DFT results

La6Te4SO (C2/m), at 8 GPa by optB88-vdW -> theoretical band gap 0.00 eV
Y3O (R-3c) by LDA (VWN) -> theoretical band gap 0.00 eV
BaPtSe (P63/mmc) by HSEsol -> theoretical band gap 0.00 eV
Ru4NiPdAl4 (Amm2) by r²SCAN -> theoretical band gap 0.00 eV
V3TaRu2 (P4/mmm) by LDA -> theoretical band gap 0.00 eV
BeHgS2 (P-4m2), uniaxial strain ε = -2.25% along [001] by DD-RSH-CAM -> theoretical band gap 2.37 eV
nickel tungstate (NiWO4) (P2/c), -0.75% (010) biaxial strain by LDA+U (remark: not the ground state) -> theoretical band gap 2.35 eV [experiment: unstrained NiWO4 (wolframite, P2/c): band gap 2.97 eV]
SrIn5Pd2 (Immm) by HSE06 -> theoretical band gap 0.00 eV
CaMnBr6 (C2) by DD-r²SCANH -> theoretical band gap 1.41 eV
NaLiZrF6 (P312) by HSE12 -> theoretical band gap 9.85 eV
WSSe (P-3m1) by HSE06+D3(BJ) -> theoretical band gap 1.38 eV [experiment: WSSe (P3m1): optical gap 1.89 eV (film, 1 layer, 4 K, reflectance contrast and photoluminescence)]
Ga3BiSeTe5 (Cm) by LDA (remark: doubtful: the gap is so narrow that the bands may be crossed or inverted) -> theoretical band gap 0.05 eV